Calculated properties

- SnIrSe (space group P2_1/c): DFT-HSE06 computed smallest direct gap 1.400 eV, hole mass (harmonic mean over directions) 0.309 m_e
- cubic perovskite NbBaO3 (space group Pm-3m): PBEsol+DMFT largest lasting moment of a d shell in the paramagnet 0.197 μB, largest instantaneous moment of a d shell 1.489 μB, mass enhancement of the quasiparticles 1.250
- LaTlTe2 (space group R3m), in the KLaTe2 lattice: PBE0 computed band gap 2.26 eV
- Ru4NiPd3P4 (space group P-43m): LAK (remark: doubtful: it includes the strain energy of another functional's geometry) energy of mixing from RuPdP and RuNiP in the F-43m structure 12.70 meV/atom
- OsTi2 (space group P-3m1): SevenNet-l3i5 (machine-learned potential) lowest optical phonon at the zone centre (negative if imaginary) 120.4 cm⁻¹
- Al5N2PSbAs (space group Cm): DFT-PBEsol bulk modulus 85 GPa
- Cd2KCsCl4Br2 (space group I4/mmm): B3LYP elastic Debye temperature 194.6 K
- KOsF6 (potassium hexafluoroosmate(V)) (space group R-3m): DFT-PBEsol (remark: doubtful: two programs disagree under PBEsol) longitudinal speed of sound in a polycrystal 2.253 km/s, transverse speed of sound in a polycrystal 1.087 km/s, elastic Debye temperature 145.4 K
- SrBaAs2 (space group P-6m2): DFT-PBEsol shear modulus (Hill average) 21.76 GPa, Young's modulus (Hill average) 55.12 GPa, elastic constant C11 72.05 GPa, elastic constant C12 36.31 GPa, elastic constant C13 20.50 GPa, elastic constant C33 60.42 GPa
- Y6C3Se2S (space group C2/m): vdW-DF3-opt1 density of states within about 0.4 eV of the Fermi level 0.146 states/eV per atom, energy of mixing from Y2CS and Y2CSe in the R-3m structure 5.200 meV/atom
- FeY3Sb (space group Pm-3m): DFT-r2SCAN (remark: without LO-TO splitting) highest zone-center phonon frequency 166 cm-1
- SbVO4 (space group C2): DFT-r2SCAN lattice constant b 5.732 Å, lattice constant c 5.299 Å, density 3.942 g/cm³, mean distance to the nearest neighbour 1.753 Å, mean distance from Sb to its 4 nearest neighbours 2.087 Å; vs expt.: SbVO4 (P42/mnm): density = 5980 kg/m³
- ZrTi2Sr3O9 (space group P-3m1): MACE-MPA-0 (machine-learned potential) bulk modulus 161 GPa
- NbCrBa2SO5 (space group I4mm): DFT-r2SCAN (remark: not the ground state) formation energy -2.67 eV/atom
- CaRu2C2 (space group Fddd): PBEsol+DMFT largest lasting moment of a d shell in the paramagnet 0.030 μB, largest instantaneous moment of a d shell 1.486 μB, mass enhancement of the quasiparticles 1.069
- Sb2TlO4F (space group C2/m): DFT-PBEsol (remark: doubtful) mean electronic relative permittivity 6.873, long-wavelength refractive index (mean over directions) 2.622
- GaRhSr (space group P4/nmm), -0.75% (001) biaxial strain: DFT-HSE06 density of states within about 0.2 eV of the Fermi level 0.170 states/eV per atom, energy relative to the unstrained cell 1.273 meV/atom, mean in-plane stress, positive in tension -0.894 GPa
- MgGaNiRu (space group Pmmm): DFT-HSE06 formation energy -0.38 eV/atom
- SnAgBa (space group P4/nmm): DFT-HSE06 computed band gap 0.00 eV
- SnInAu (space group P6_3mc): DFT (LDA) volume 23.1 Å³/atom
- Zn2InMgCa (space group F222): DFT-r2SCAN density of states within about 0.4 eV of the Fermi level 0.448 states/eV per atom, highest zone-centre vibration of the computed cell 252.6 cm⁻¹, energy of mixing from CaMg2Zn2 and CaIn2Zn2 in the I4/mmm structure -37.33 meV/atom
- MgS (magnesium monosulfide) (space group P4_2/mnm): PET-OMat-S (machine-learned potential) (remark: without LO-TO splitting) highest zone-center phonon frequency 356 cm-1; vs expt.: MgS (Fm-3m): highest zone-centre phonon = 240 cm⁻¹ (infrared spectroscopy)
- SnHfTe4 (space group C2/m): HSE06+D3(BJ) formation energy -0.53 eV/atom
- PdMoTiZr (space group F-43m): DFT-PBEsol density of states within about 0.2 eV of the Fermi level 0.493 states/eV per atom, mean Fermi velocity 3.740 10⁵ m/s, shear modulus (Hill average) 70.28 GPa, Young's modulus (Hill average) 185.9 GPa, elastic constant C11 279.9 GPa, elastic constant C12 122.1 GPa
- In2Ga2Al2Sb5As (space group P1): DFT (LDA) volume 28.7 Å³/atom
- AgMgCa4 (space group P4/mmm): DFT-HSE06 (remark: doubtful: it includes the strain energy of another functional's geometry) formation energy -0.10 eV/atom
- LiSr2LaSe4 (space group P2/m): r²SCAN+SOC volume 28.8 Å³/atom
- Al2LuN3 (space group Imm2): DFT-HSE06 computed smallest direct gap 3.291 eV, hole mass (harmonic mean over directions) 1.456 m_e, shear modulus (Hill average) 72.00 GPa, Young's modulus (Hill average) 189.9 GPa, Poisson's ratio (Hill average) 0.319, longitudinal speed of sound in a polycrystal 6.648 km/s
- CuAu-ordered silver indium disulfide: DFT-r2SCAN (remark: without LO-TO splitting) highest zone-center phonon frequency 292 cm-1
- AlInSiS (space group Cc): mBEEF mean electron effective mass 0.31 m_e
- HfTaF6 (space group Fm-3m): DFT-PBEsol (remark: doubtful: a missing or small moment may come from starting with too little spin, or none) volume 17.4 Å³/atom
- B3N2P (space group I-4m2): DFT-PBEsol (remark: without LO-TO splitting) highest zone-center phonon frequency 1035 cm-1